Calculated properties

When cubic Be2Ge (No. 225) is calculated with LDA (VWN), the density of states N(E) averaged over approximately EF ± 0.2 eV is 0.074 states/eV per atom. We ran PBE on cubic Ga4SbN3 (No. 215) (remark: doubtful) and found that its density of states N(E) averaged over approximately EF ± 0.2 eV is 0.230 states/eV per atom. We ran r2SCAN on a sheet of SnSSe (on the lattice of WSSe) and found that its density of states N(E) averaged over approximately EF ± 0.2 eV is 0.599 states/eV per atom. We ran LDA on ZrTiSi2 (Pmn21) (-1.2% biaxial strain in the (001) plane) and found that its density of states N(E) averaged over approximately EF ± 0.2 eV is 0.300 states/eV per atom. We ran PBE on tetragonal WGePt (No. 107) and found that its density of states N(E) averaged over approximately EF ± 0.2 eV is 0.581 states/eV per atom and its mean Fermi speed is 4.130 10⁵ m/s. We ran rVV10 on monoclinic GeWS2Se2 (No. 8) and found that its density of states N(E) averaged over approximately EF ± 0.2 eV is 0.231 states/eV per atom. We ran r2SCAN on hcp iridium (No. 194) (biaxial ε∥ = +1%, (0001) plane) and found that its density of states N(E) averaged over approximately EF ± 0.2 eV is 1.204 states/eV per atom and its mean in-plane normal stress in the tension-positive convention is 6.253 GPa. When tetragonal ScInAl2As4 (No. 139) is calculated with PBEsol, the density of states N(E) averaged over approximately EF ± 0.2 eV is 0.388 states/eV per atom. When FeNiP (Pm) is calculated with PBEsol (remark: doubtful), the density of states N(E) averaged over approximately EF ± 0.2 eV is 0.454 states/eV per atom and the spin polarization near the Fermi level is -58.37 %. We ran PW91 on orthorhombic W2GeSi3 (No. 38) (biaxial ε∥ = -0.8%, (001) plane) and found that its density of states N(E) averaged over approximately EF ± 0.2 eV is 0.131 states/eV per atom. When rhombohedral Hg2PBr (No. 160) (+3% biaxial (0001) strain at constant perpendicular cell length) is calculated with PBE+D4, the density of states N(E) averaged over approximately EF ± 0.2 eV is 0.112 states/eV per atom. When trigonal Sn2CGe (No. 156) is calculated with PW91 (remark: doubtful), the density of states N(E) averaged over approximately EF ± 0.2 eV is 0.157 states/eV per atom. When trigonal Au3Cu3In2Sn (No. 156) is calculated with PBE, the density of states N(E) averaged over approximately EF ± 0.2 eV is 0.360 states/eV per atom. We ran LDA (VWN) on rhombohedral FeCoNi2 (No. 166) (biaxial ε∥ = -1.5%, (0001) plane) and found that its density of states N(E) averaged over approximately EF ± 0.2 eV is 1.135 states/eV per atom, its mean Fermi speed is 2.987 10⁵ m/s, its spin polarization near the Fermi level is -52.77 % and its maximum local spin moment is 2.129 μB. When IrTe2 (P-3m1) is calculated with r2SCAN, the density of states N(E) averaged over approximately EF ± 0.2 eV is 0.580 states/eV per atom and the mean Fermi speed is 5.555 10⁵ m/s. When monoclinic IrAgCdSn (No. 4) (biaxial ε∥ = -0.8%, (100) plane) is calculated with PBE, the density of states N(E) averaged over approximately EF ± 0.2 eV is 0.255 states/eV per atom, the E_strained − E_unstrained is 1.288 meV per atom and the mean in-plane normal stress in the tension-positive convention is -1.191 GPa. When hexagonal Pd4GeSi (No. 187) (at 2.5 GPa) is calculated with SCAN, the density of states N(E) averaged over approximately EF ± 0.2 eV is 0.423 states/eV per atom. When Ga2NP (P-6m2) is calculated with RPBE (remark: doubtful), the density of states N(E) averaged over approximately EF ± 0.2 eV is 0.057 states/eV per atom. We ran PBEsol on tetragonal Hf2Fe4SnC (No. 123) (constrained to the Ti2Fe4SnC lattice) (remark: doubtful) and found that its density of states N(E) averaged over approximately EF ± 0.2 eV is 0.237 states/eV per atom. We ran PBEsol on LuFe2O4 (R-3m) (no spin) and found that its density of states N(E) averaged over approximately EF ± 0.2 eV is 1.004 states/eV per atom and its energy relative to the ferromagnetically initialized state is 683.0 meV per Fe atom. When Hf2V (P-3m1) (-2% biaxial strain in the (0001) plane) is calculated with r2SCAN, the density of states N(E) averaged over approximately EF ± 0.2 eV is 0.893 states/eV per atom. When orthorhombic Hf2Ti3N5 (No. 71) (biaxial ε∥ = +3%, (010) plane) is calculated with PBE, the density of states N(E) averaged over approximately EF ± 0.2 eV is 0.387 states/eV per atom. When trigonal In2GaNAs2 (No. 156) (at 6 GPa) is calculated with r2SCAN, the density of states N(E) averaged over approximately EF ± 0.2 eV is 0.156 states/eV per atom. We ran PBE on rhombohedral Zr2Ti3N5 (No. 166) (uniaxial strain ε = +1% along [1-100]) and found that its density of states N(E) averaged over approximately EF ± 0.2 eV is 0.420 states/eV per atom, its E_strained − E_unstrained is 1.129 meV per atom and its σ (uniaxial, tension positive) is 3.540 GPa. When cubic RhAl2 (No. 225) (constrained to the PtAl2 lattice) is calculated with PBEsol, the density of states N(E) averaged over approximately EF ± 0.2 eV is 0.490 states/eV per atom and the mean Fermi speed is 7.930 10⁵ m/s. When trigonal SrAl2Si2 (No. 164) (at 2 GPa) is calculated with r2SCAN, the density of states N(E) averaged over approximately EF ± 0.2 eV is 0.093 states/eV per atom and the m.p. is 1315 K. When SrAl2Si2 (P-3m1) at ambient pressure is measured, the melting point is 1293 K (thermal analysis). We ran PBE on cubic TiTaIr4 (No. 216) and found that its density of states N(E) averaged over approximately EF ± 0.2 eV is 1.326 states/eV per atom. When ScTaSe2Te2 (P-6m2) is calculated with PBE+D3(BJ), the density of states N(E) averaged over approximately EF ± 0.2 eV is 0.890 states/eV per atom. We ran PBE on orthorhombic HfSi2 (hafnium disilicide) (No. 70) and found that its density of states N(E) averaged over approximately EF ± 0.2 eV is 0.289 states/eV per atom. We ran PBE on orthorhombic Au4In3Sn (No. 25) (biaxial ε∥ = -1.5%, (010) plane) (remark: doubtful: the k-mesh, or the interpolation on it, may be too coarse) and found that its density of states N(E) averaged over approximately EF ± 0.2 eV is 0.333 states/eV per atom. When CuPt-ordered In2AsSb (biaxial ε∥ = -0.5%, (10-10) plane) is calculated with PBEsol (remark: doubtful), the density of states N(E) averaged over approximately EF ± 0.2 eV is 0.035 states/eV per atom. When orthorhombic TaZn2 (No. 65) is calculated with LDA, the density of states N(E) averaged over approximately EF ± 0.2 eV is 0.298 states/eV per atom.